First-principles data

ZrSbH (space group P4/nmm) / r²SCAN+rVV10 / volume 16 Å³ per atom
Ce<sub>4</sub>Rh<sub>3</sub> (space group I-43d) / DFT (PBE) / largest atomic moment 0.44 μB / magnetisation 0.15 T / size of the spin polarisation at Fermi level 37 % / lead of parallel spins over the best other order 1 meV per magnetic atom
InPS4 (space group I-4) / HSE06 hybrid DFT / computed band gap 3.5 eV; vs expt.: band gap 3.44 eV
PbAlF7 (space group Imma) / r2SCAN meta-GGA / density 4.47 g/cm³ / energy above competing phases 41 meV/atom / cohesive energy 4.22 eV/atom
CsLiY<sub>2</sub>O<sub>4</sub> (space group P6<sub>3</sub>/mmc) / r2SCAN meta-GGA / formation energy -3.0 eV per atom
delta-lithium aluminum oxide / G0W0 from r²SCAN / excess of the least direct gap over the band gap by G0W0 from r2SCAN 0.23 eV
BaBiO2Cl (space group Cmcm) / DD-r²SCANH with spin-orbit coupling / computed band gap 5.1 eV; vs expt.: band gap 3.71 eV (powder, UV-vis diffuse reflectance)
Zn<sub>4</sub>P<sub>6</sub>ON<sub>12</sub> (space group I-43m), (321) facet / r2SCAN meta-GGA (remark: may be polar) / surface energy 2.1 J/m²
CaMgSiS<sub>4</sub> (space group Pnma) / r2SCAN meta-GGA / magnetic moment 0.0 μB per atom
SrV<sub>2</sub>Al<sub>20</sub> (space group Fd-3m) / r2SCAN meta-GGA / density 3.18 g/cm³ / energy above competing phases 4 meV/atom / cohesive energy 3.78 eV/atom / states at Fermi level 0.31 per eV per atom
cation-first ZnCdSe<sub>2</sub>/GaInAs<sub>2</sub> interface with GaInAs<sub>2</sub> under +0% strain / VASP (PBE) (remark: positive if it keeps its carrier in the second material) / valence band offset 0.970 eV / conduction band offset -0.0428 eV
B-doped Si (10^17.5 cm⁻³) grown at 1100 °C / VASP (PBEsol) / log10 of the holes per cm³ 17.47 / acceptor level 0.0263 eV / log10 of the compensating charge per cm³ 12.21 / log10 of the solubility per cm³ 20.08 / supersaturation -0.909 eV
BaSn(BO3)2 (space group R-3), neutral O vacancy, O-rich / r2SCAN meta-GGA / formation energy 5.3 eV
MgTe doped to 10^17.65 cm⁻³ with lithium and grown at 600 °C with the anion chemical potential a fraction 1 of the way from the anion-poor to the anion-rich limit / VASP (PBEsol with hybrid band edges) / log10 of the holes per cm³ 11.50 / log10 of the compensating charge per cm³ 17.33 / supersaturation -0.377 eV
Pt<sub>3</sub>GaTe<sub>2</sub> (space group P6<sub>3</sub>/mmc) / r2SCAN meta-GGA / density 11.75 g/cm³ / energy above competing phases 153 meV/atom / cohesive energy 4.42 eV/atom / states at Fermi level 0.50 per eV per atom
WS<sub>2</sub> doped to 10^19.5 cm⁻³ with niobium and grown at 700 °C with the anion chemical potential a fraction 0.7 of the way from the anion-poor to the anion-rich limit / VASP (PBEsol with hybrid band edges) (remark: in holes, at the solubility limit) / log10 of the doping limit per cm³ 19.49